Q: What does PET-MAD, harmonic (on a structure that the potential relaxed and DFT didn't) give for KW2O6 (space group P4/mmm)?
A: The lowest optical phonon at Γ (negative if imaginary) by a learned potential is 64 cm⁻¹, the highest phonon at Γ without the LO shift by a learned potential is 669 cm⁻¹, the lowest phonon among the waves that double the cell (negative if imaginary) by a learned potential is 41 cm⁻¹, the most imaginary phonon (negative, or 0 if there is none) by a learned potential is 0 cm⁻¹, the top of the phonon spectrum by a learned potential is 913 cm⁻¹ and the mean phonon frequency by a learned potential is 329 cm⁻¹.

Task: estimate the a learned potential, harmonic, on a structure that the potential relaxed and DFT didn't result for Be6B2O9 (space group P1).
Answer: lowest optical phonon at Γ (negative if imaginary) by a learned potential 109 cm⁻¹, highest phonon at Γ without the LO shift by a learned potential 1253 cm⁻¹, lowest phonon among the waves that double the cell (negative if imaginary) by a learned potential 52 cm⁻¹, most imaginary phonon (negative, or 0 if there is none) by a learned potential 0 cm⁻¹, top of the phonon spectrum by a learned potential 1302 cm⁻¹ and mean phonon frequency by a learned potential 672 cm⁻¹

Task: estimate the PET-MAD, harmonic (on a structure that the potential relaxed and DFT didn't) result for orthorhombic In3N5Y2 (space group Cmc2_1).
Answer: lowest optical phonon at Γ (negative if imaginary) by a learned potential 90 cm⁻¹, highest phonon at Γ without the LO shift by a learned potential 590 cm⁻¹, lowest phonon among the waves that double the cell (negative if imaginary) by a learned potential 44 cm⁻¹, most imaginary phonon (negative, or 0 if there is none) by a learned potential 0 cm⁻¹, top of the phonon spectrum by a learned potential 620 cm⁻¹ and mean phonon frequency by a learned potential 318 cm⁻¹

Q: What does a learned potential, harmonic, on a structure that the potential relaxed and DFT didn't give for KNiSnO4 (space group C2)?
A: The lowest optical phonon at Γ (negative if imaginary) by a learned potential is 79 cm⁻¹, the highest phonon at Γ without the LO shift by a learned potential is 618 cm⁻¹, the lowest phonon among the waves that double the cell (negative if imaginary) by a learned potential is 30 cm⁻¹, the most imaginary phonon (negative, or 0 if there is none) by a learned potential is 0 cm⁻¹, the top of the phonon spectrum by a learned potential is 641 cm⁻¹ and the mean phonon frequency by a learned potential is 357 cm⁻¹.

Q: What does a learned potential, harmonic, on a structure that the potential relaxed and DFT didn't give for cubic CaNaP (space group F-43m)?
A: The lowest optical phonon at Γ (negative if imaginary) by a learned potential is 207 cm⁻¹, the highest phonon at Γ without the LO shift by a learned potential is 243 cm⁻¹, the lowest phonon among the waves that double the cell (negative if imaginary) by a learned potential is 116 cm⁻¹, the most imaginary phonon (negative, or 0 if there is none) by a learned potential is 0 cm⁻¹, the top of the phonon spectrum by a learned potential is 313 cm⁻¹ and the mean phonon frequency by a learned potential is 190 cm⁻¹.

Task: estimate the a learned potential, harmonic, on a structure that the potential relaxed and DFT didn't result for perovskite FeO3Ti (space group Pnma).
Answer: lowest optical phonon at Γ (negative if imaginary) by a learned potential -162 cm⁻¹, highest phonon at Γ without the LO shift by a learned potential 775 cm⁻¹, lowest phonon among the waves that double the cell (negative if imaginary) by a learned potential -105 cm⁻¹, most imaginary phonon (negative, or 0 if there is none) by a learned potential -162 cm⁻¹ and top of the phonon spectrum by a learned potential 775 cm⁻¹
Measurements on FeO3Ti (ilmenite, R-3) find a highest zone-centre phonon of 681.7 cm⁻¹ (300 K, Raman spectroscopy).

Task: estimate the a learned potential, harmonic, on a structure that the potential relaxed and DFT didn't result for tetragonal CuZr2 (space group I4/mcm).
Answer: lowest optical phonon at Γ (negative if imaginary) by a learned potential 89 cm⁻¹, highest phonon at Γ without the LO shift by a learned potential 240 cm⁻¹, lowest phonon among the waves that double the cell (negative if imaginary) by a learned potential 49 cm⁻¹, most imaginary phonon (negative, or 0 if there is none) by a learned potential 0 cm⁻¹, top of the phonon spectrum by a learned potential 240 cm⁻¹ and mean phonon frequency by a learned potential 139 cm⁻¹

Task: estimate the a learned potential, harmonic, on a structure that the potential relaxed and DFT didn't result for orthorhombic AlLiS2 (space group Pna2_1).
Answer: lowest optical phonon at Γ (negative if imaginary) by a learned potential 98 cm⁻¹, highest phonon at Γ without the LO shift by a learned potential 485 cm⁻¹, lowest phonon among the waves that double the cell (negative if imaginary) by a learned potential 74 cm⁻¹, most imaginary phonon (negative, or 0 if there is none) by a learned potential 0 cm⁻¹, top of the phonon spectrum by a learned potential 548 cm⁻¹ and mean phonon frequency by a learned potential 298 cm⁻¹

Task: estimate the PET-MAD, harmonic, on a structure that the potential relaxed and DFT didn't result for K2MgSiS4 (space group I-42m).
Answer: lowest optical phonon at Γ (negative if imaginary) by a learned potential 82 cm⁻¹, highest phonon at Γ without the LO shift by a learned potential 507 cm⁻¹, lowest phonon among the waves that double the cell (negative if imaginary) by a learned potential 49 cm⁻¹, most imaginary phonon (negative, or 0 if there is none) by a learned potential 0 cm⁻¹, top of the phonon spectrum by a learned potential 534 cm⁻¹ and mean phonon frequency by a learned potential 222 cm⁻¹

Task: estimate the PET-MAD, harmonic, on a structure that the potential relaxed and DFT didn't result for triclinic MoO3 (space group P-1).
Answer: lowest optical phonon at Γ (negative if imaginary) by a learned potential 26 cm⁻¹, highest phonon at Γ without the LO shift by a learned potential 1013 cm⁻¹, lowest phonon among the waves that double the cell (negative if imaginary) by a learned potential 12 cm⁻¹, most imaginary phonon (negative, or 0 if there is none) by a learned potential 0 cm⁻¹, top of the phonon spectrum by a learned potential 1013 cm⁻¹ and mean phonon frequency by a learned potential 393 cm⁻¹
In the lab, MoO3 (α, orthorhombic, Pnma) shows a highest zone-centre phonon of 995 cm⁻¹ (powder, Raman-active modes only, Raman scattering).

Q: What does PET-MAD, harmonic (on a structure that the potential relaxed and DFT didn't) give for monoclinic BiCsSc2Se6 (space group Cm)?
A: The lowest optical phonon at Γ (negative if imaginary) by a learned potential is 33 cm⁻¹, the highest phonon at Γ without the LO shift by a learned potential is 263 cm⁻¹, the lowest phonon among the waves that double the cell (negative if imaginary) by a learned potential is 13 cm⁻¹, the most imaginary phonon (negative, or 0 if there is none) by a learned potential is 0 cm⁻¹, the top of the phonon spectrum by a learned potential is 295 cm⁻¹ and the mean phonon frequency by a learned potential is 127 cm⁻¹.

Q: What does a learned potential, harmonic, on a structure that the potential relaxed and DFT didn't give for tetragonal CdGeNa2O4 (space group I-42m)?
A: The lowest optical phonon at Γ (negative if imaginary) by a learned potential is 118 cm⁻¹, the highest phonon at Γ without the LO shift by a learned potential is 749 cm⁻¹, the lowest phonon among the waves that double the cell (negative if imaginary) by a learned potential is 54 cm⁻¹, the most imaginary phonon (negative, or 0 if there is none) by a learned potential is 0 cm⁻¹, the top of the phonon spectrum by a learned potential is 784 cm⁻¹ and the mean phonon frequency by a learned potential is 335 cm⁻¹.

Task: estimate the PET-OMat, harmonic (on a structure that the potential relaxed and DFT didn't) result for double perovskite Ba2CoMoO6 (element: Mo).
Answer: lowest optical phonon at Γ (negative if imaginary) by a learned potential 116 cm⁻¹, highest phonon at Γ without the LO shift by a learned potential 710 cm⁻¹, lowest phonon among the waves that double the cell (negative if imaginary) by a learned potential 73 cm⁻¹, most imaginary phonon (negative, or 0 if there is none) by a learned potential 0 cm⁻¹, top of the phonon spectrum by a learned potential 723 cm⁻¹ and mean phonon frequency by a learned potential 287 cm⁻¹

Task: estimate the PET-MAD, harmonic, on a structure that the potential relaxed and DFT didn't result for hexagonal F3La (space group P6_3/m).
Answer: lowest optical phonon at Γ (negative if imaginary) by a learned potential 113 cm⁻¹, highest phonon at Γ without the LO shift by a learned potential 413 cm⁻¹, lowest phonon among the waves that double the cell (negative if imaginary) by a learned potential 33 cm⁻¹, most imaginary phonon (negative, or 0 if there is none) by a learned potential 0 cm⁻¹, top of the phonon spectrum by a learned potential 419 cm⁻¹ and mean phonon frequency by a learned potential 227 cm⁻¹

Task: estimate the PET-OMat, harmonic (on a structure that the potential relaxed and DFT didn't) result for TiV2O7 (space group P-31c).
Answer: lowest optical phonon at Γ (negative if imaginary) by a learned potential 37 cm⁻¹, highest phonon at Γ without the LO shift by a learned potential 1004 cm⁻¹, lowest phonon among the waves that double the cell (negative if imaginary) by a learned potential 20 cm⁻¹ and top of the phonon spectrum by a learned potential 1025 cm⁻¹

Task: estimate the a learned potential, harmonic, on a structure that the potential relaxed and DFT didn't result for AgFeOBr2 (space group P21/c).
Answer: lowest optical phonon at Γ (negative if imaginary) by a learned potential 17 cm⁻¹, highest phonon at Γ without the LO shift by a learned potential 807 cm⁻¹, lowest phonon among the waves that double the cell (negative if imaginary) by a learned potential 10 cm⁻¹, most imaginary phonon (negative, or 0 if there is none) by a learned potential 0 cm⁻¹, top of the phonon spectrum by a learned potential 807 cm⁻¹ and mean phonon frequency by a learned potential 188 cm⁻¹